Computed values

gold [Im-3m, cubic] by EAM (force field) → volume 17.0 Å³ per atom [lab value: Au (Fm-3m): volume 16.88 Å³/atom (293 K, diffraction)]
Ge<sub>3</sub>C [R3m, rhombohedral] by rev-vdW-DF2 → volume 18.1 Å³ per atom
PtWSe<sub>4</sub> [P2/m, monoclinic] by vdW-DF-cx → volume 21.6 Å³ per atom
WMo<sub>3</sub>Ir<sub>2</sub>Pt<sub>2</sub> [Pmm2, orthorhombic], +2.4% axial strain in the [010] direction by PET-OMAD-S (machine-learned potential) → volume 14.9 Å³ per atom
ScCu<sub>2</sub> [I4/mmm, tetragonal] by RPBE → volume 15.7 Å³ per atom
Ge<sub>2</sub>BiSbS<sub>5</sub> [R3m, rhombohedral] by rVV10 → volume 24.6 Å³ per atom
ZrNbO<sub>4</sub> [R-3m, rhombohedral], -0.75% axial strain in the [11-20] direction by PET-OMat-S (machine-learned potential) → volume 10.9 Å³ per atom
Sr<sub>2</sub>InNbO<sub>6</sub> [Fm-3m, cubic] by PET-OMAD-S (machine-learned potential) → volume 13.6 Å³ per atom [lab value: Sr2InNbO6 (P21/c): volume 13.36 Å³/atom (diffraction)]
Lu<sub>5</sub>Cr<sub>6</sub>In<sub>11</sub> [Amm2, orthorhombic] by GGA-PBE → volume 22.5 Å³ per atom
SiGe [P3m1, trigonal] by GGA-PBE → volume 22.0 Å³ per atom
CdZnW2O8 [P2], -1.5% biaxial strain in the (100) plane by GGA-PBEsol → volume 11.6 Å³ per atom
AlB<sub>5</sub>N<sub>5</sub>P [P3m1, trigonal] by PBE+D3(BJ) → volume 9.9 Å³ per atom
Ni<sub>6</sub>BSi<sub>2</sub> [P-62m, hexagonal] by GGA-PBEsol → volume 10.0 Å³ per atom [lab value: volume 10.38 Å³/atom (diffraction)]
ScCu<sub>2</sub>InO<sub>4</sub> [P-3m1, trigonal] by LDA → volume 12.6 Å³ per atom
Ta<sub>2</sub>Nb<sub>3</sub>As<sub>5</sub> [C2/m, monoclinic], P = 12 GPa by r²SCAN (remark: doubtful: the cells may differ in a second way, such as a distortion that only some of them made, so their differences needn't come from the stated change) → volume 16.6 Å³ per atom
InGaAs<sub>2</sub> [P3m1, trigonal] by PET-MAD-S 1.6 (machine-learned potential) → volume 25.7 Å³ per atom